Simulation summary

* Sn$_{7}$GeO$_{16}$ in Immm: r2SCAN enthalpy of formation -1.84 eV/atom
* Pr$_{5}$AgSn$_{3}$ in P6$_{3}$/mcm, V$_{\mathrm{Sn}}^{×}$ defect: r2SCAN+rVV10 (remark: 4f moments left out) change in total cell magnetization due to one vacancy -0.27 Bohr magnetons
* kesterite Cu$_{2}$ZnSiS$_{4}$, (102)-oriented surface: r2SCAN (remark: may be polar) E$_{surf}$ 0.67 J/m²
* Sr$_{7}$CaRu$_{8}$F$_{48}$ in P$\bar{1}$: r2SCAN (remark: the magnetic order is undecided) magnetic moment per atom 0.00 Bohr magnetons per atom
* BaLa$_{2}$ZnO$_{5}$ in I4/mcm: G0W0@r2SCAN computed G0W0 band gap 5.36 eV; vs expt.: optical gap = 4.7 eV (roughly, from a Tauc plot for an indirect gap, at an unstated temperature, by diffuse reflectance, on a powder)
* LaCu$_{5}$Si$_{3}$ in Pnma: r2SCAN crystal density 6.78 g/cc, formation energy ΔE$_{cp}$ relative to the most competing phases 83 meV/atom, energy of cohesion 4.47 eV/atom, DOS at E$_{F}$ 0.27 per eV per atom
* IrAsSe in P2$_{1}$3: r2SCAN magnetic moment per atom 0.00 Bohr magnetons per atom
* Ca$_{4}$Pd$_{3}$Cu in Pmm2: the RPA on formation and cohesion (on r2SCAN's orbitals) formation energy E$_{f}$ at the RPA level -0.53 eV/atom, cohesive energy E$_{coh}$ from ACFDT-RPA 3.05 eV/atom
* CaHf$_{4}$N$_{5}$ in R$\bar{3}$m: r2SCAN particle elongation (Gibbs–Wulff construction) 1, particle flatness (Wulff model) 1.101, percentage of total facet area from the dominant form in the equilibrium morphology 92 %, mean surface energy of the equilibrium morphology 1.47 J/m², E$_{f}$ of a 5 nm nanoparticle -1.704 eV/atom, Wadell sphericity of the Wulff polyhedron 0.83
* AgBiW$_{2}$O$_{8}$ in C2/m, V$_{\mathrm{O}}^{×}$ defect: r2SCAN change in total cell magnetization due to one vacancy 0.00 Bohr magnetons
* MnZr15O32 in P1, (230) surface: r2SCAN E$_{surf}$ 1.25 J/m²
* (NH$_{4}$)$_{2}$C$_{4}$O$_{6}$N$_{8}$·2H$_{2}$O in P$\bar{1}$: r2SCAN+rVV10 enthalpy of formation -0.35 eV/atom
* Ag$_{4}$Mn$_{3}$O$_{8}$ in R32, (02$\bar{2}$1)-oriented surface: r2SCAN+U (remark: may be polar) E$_{surf}$ 1.30 J/m²
* Cs$_{2}$SnF$_{6}$ in P$\bar{3}$m1: r2SCAN compression modulus 25 GPa
* Ho$_{2}$Ni$_{2}$Al in Immm, (001)-oriented surface: RPBE (remark: on (001), next to Ho and Ni) RPBE activation energy for N$_{2}$* dissociation 0.83 eV, RPBE activation energy for N$_{2}$ dissociation from the gas phase 0.55 eV, DFT-RPBE transition state energy for dissociative chemisorption of N$_{2}$ 0.55 eV
* LaY$_{3}$O$_{6}$ in Ia$\bar{3}$: r2SCAN+rVV10 particle elongation (Gibbs–Wulff construction) 1, particle flatness (Wulff model) 1, mean surface energy of the equilibrium morphology 1.09 J/m², E$_{f}$ of a 5 nm nanoparticle -3.695 eV/atom, Wadell sphericity of the Wulff polyhedron 0.848
* clinopyroxene MgGeO$_{3}$ in C2/c: r2SCAN high-frequency dielectric constant ε$_{∞}$ 3.17, min. optical phonon freq. (Γ point) 120 cm^-1, wavenumber of the highest vibrational mode at the Brillouin zone center with TO–LO splitting 900 cm^-1
* NiSi64 in R-3m, Ru on Si's site: the study of a defect (r2SCAN, against HSE06's band edges) energy of formation of the defect with the Fermi energy at the gap centre, in the growth limit that favours it 2.33 eV
* La$_{2}$Sc$_{2}$Ge$_{2}$O in I4/mmm: r2SCAN+rVV10 enthalpy of formation -1.70 eV/atom
* rock-salt BaS: HSE06 computed energy gap 3.13 eV; vs expt.: band gap = 3.78 eV (rock salt, indirect)
* antiperovskite Ca$_{3}$SbN: r2SCAN shear elastic modulus 54 GPa, Young's modulus E 126 GPa
* Zn8Ti7MoN16 in P1: r2SCANh mean atomic volume 12.0 Å³/atom
* BaWO$_{4}$-II: HSE06 magnetic moment per atom 0.00 Bohr magnetons per atom
* Pb$_{3}$CdSe$_{4}$ in R$\bar{3}$m: r2SCAN+rVV10 shear elastic modulus 25 GPa, Young's modulus E 65 GPa
* Cr23C6-type Co$_{23}$B$_{6}$, (100)-oriented surface: r2SCAN E$_{surf}$ 2.71 J/m²
* Zr$_{11}$VO$_{24}$ in P1: HSE06 enthalpy of formation -3.50 eV/atom
* Ir$_{4}$AgB$_{3}$ in Pmmm: r2SCAN mean atomic volume 11.9 Å³/atom
* KCd4As3 in R-3m, (10-14) surface: the study of adsorption in HSE06+D4 (starting from r2SCAN's structures) CO adsorption energy (HSE06+D4) -0.20 eV
* Ca$_{2}$Au$_{4}$Zn$_{3}$ in Cmcm: r2SCAN mean atomic volume 18.7 Å³/atom
* Li24RhNb7O32 in Cm: r2SCAN mean atomic volume 9.2 Å³/atom
* SrMg8Ga4 in I4/mmm: r2SCAN mean atomic volume 21.3 Å³/atom
* MAX-phase Ti$_{2}$GaN, (10$\bar{1}$0)-oriented surface: r2SCAN workfunction 3.88 eV